DFT results

germanium-IV was studied in LAK, where its density of states within about 0.2 eV of the Fermi energy equals 0.076 states/eV per atom.

ordered Mg0.75Zn0.25Se [#187] was studied in MACE-MPA-0 (machine-learned potential) (remark: without LO-TO splitting), where its ω_max(Γ) equals 282 cm⁻¹.

Within r²SCAN, La2SSe2 [#187] ((10-10)-plane biaxial strain: +2.4%) is found to have a theoretical smallest direct gap of 1.864 eV.

ordered Mg0.5Zn0.5F2 [#65] ((001)-plane biaxial strain: -0.75%) was studied in LDA, where its volume equals 10.7 Å^3/atom.

Within GW (G₀W₀@LDA), ordered Sc0.5In0.5N [#123] is found to have a theoretical smallest direct gap of 1.703 eV.

Li2LaCd intermetallic [#225] was studied in RPBE+D3, where its formation energy equals -0.18 eV per atom.

Within GGA-PBE, ordered ZnS0.8Se0.2 [#71] is found to have a volumetric mass density of 5.156 g/cm³, a ⟨dNN⟩ of 2.528 Å, an a of 3.631 Å, a lattice parameter b of 5.178 Å, a unit-cell edge length c of 18.30 Å and an average nearest-neighbor distance at the 6-coordinate Zn site of 2.583 Å.

Within RPBE, Cu4SiCO6 [#5] (at 2 GPa) is found to have a volume of 14.6 Å^3/atom.

Within GGA-PBE, manganese aluminum carbide (Mn3AlC) [#221] is found to have a net spin moment of 0.78 μB/atom. Experiment gives it a saturation moment per atom of 0.75 μB (cubic perovskite).

Within r²SCAN, ordered GaP0.75As0.25 [#6] is found to have an isotropic aggregate VS of 3.513 km s⁻¹ and a θD from the mean sound velocity of 421.2 K.

Within GW (G₀W₀@PBE), HfPtSe4 [P2/m] is found to have a theoretical smallest direct gap of 1.215 eV.

Within GGA-PBE, B20 cobalt monosilicide is found to have a volume of 10.9 Å^3/atom.

Within r²SCAN, potassium chloride (KCl) is found to have a theoretical band-gap energy of 5.82 eV. Measurements on it find a band gap of 8.69 eV.

Within SevenNet-0 (machine-learned potential), CdCrSSe [#160] (remark: doubtful: it relaxed to a cell whose proportions differ from the given one's by over 8%) is found to have a volume of 20.1 Å^3/atom.

BaSrTi2O6 [R3m] (-1.6% biaxial strain in the (0001) plane) was studied in rigid-ion Morse (force field) (remark: doubtful), where its volume equals 12.2 Å^3/atom.

magnesium silver telluride (Mg3Ag2Te4) [#215] was studied in PET-OMat-S (machine-learned potential), where its volume equals 31.7 Å^3/atom.

Within GGA-PBEsol, zirconium silicate (ZrSiO4) [#186] is found to have a volume of 23.4 Å^3/atom. In the lab, ZrSiO4 (I41/amd) shows a volume of 10.99 Å³/atom (diffraction).

Within GGA-PBEsol, strontium lead titanium oxide (SrPbTi2O6) [#123] (remark: doubtful) is found to have a me* of 0.61 m_0.

lead cobalt manganese oxide (PbCo3Mn4O12) [#148] was studied in PBE+U, where its volume equals 10.3 Å^3/atom.

ordered Zr0.4Ti0.6N [#166] ((0001)-plane biaxial strain: +1%) was studied in GGA-PBE, where its strain along the (0001) plane normal equals -0.768 %.

Al6P2As3Sb [Cm] was studied in GGA-PBEsol (remark: doubtful), where its hole effective mass (harmonic mean over directions) equals 0.275 m_0.

Within r²SCAN, ordered Sc0.5Al0.5N [#123] (biaxially strained by +1.6% in the (110) plane, cell otherwise fixed) is found to have a hole effective mass (harmonic mean over directions) of 0.329 m_0, an E_strain of 7.980 meV/atom and a half-trace of the in-plane stress tensor (compression negative) of 8.059 GPa.

Within PET-MAD-S 1.6 (machine-learned potential), B2NP [#160] ((0001)-plane biaxial strain: -2%) is found to have a volume of 8.5 Å^3/atom.

TaN [P63/mmc] was studied in GGA-PBEsol, where its softest optical mode frequency at q = 0 (negative if unstable) equals 120.0 cm⁻¹.

Ni3Pt [Fm-3m] was studied in GGA-PBE, where its formation energy equals 0.05 eV per atom.

manganese ditelluride (MnTe2) [#227] was studied in GGA-PBE (remark: without LO-TO splitting), where its ω_max(Γ) equals 229 cm⁻¹. Measurements on MnTe2 (Pa-3) find a highest zone-centre phonon of 183 cm⁻¹ (single crystal, polarised Raman scattering).

Within PW91, BeY3PS4 [P-43m] (-4.5% biaxial strain in the (001) plane) is found to have an E_strain of 30.85 meV/atom and a half-trace of the in-plane stress tensor (compression negative) of -5.020 GPa.

Within PBEsol+U, neodymium iron scandium oxide (Nd2FeScO6) [#123] (at the lattice parameters of La2FeScO6) (remark: doubtful) is found to have a largest single-site spin moment (m_max) of 2.963 μ_B.

gallium aluminum phosphide (GaAl2P3) [#156] ((11-20)-plane biaxial strain: -1%) was studied in HSE06@PBE, where its theoretical smallest direct gap equals 2.922 eV.

cadmium metasilicate (CdSiO3) [#12] was studied in MACE-MPA-0+D3(BJ) (machine-learned potential), where its formation energy equals -2.22 eV per atom. In the lab, CdSiO3 (monoclinic, P21/c) shows a formation enthalpy of -1189 kJ/mol (298 K).

CrNi3 [R-3m] (-2.4% biaxial strain in the (0001) plane) was studied in MEAM (force field), where its volume equals 10.8 Å^3/atom.

SbPO5 [#9] was studied in GGA-PBE, where its formation energy equals -1.37 eV per atom.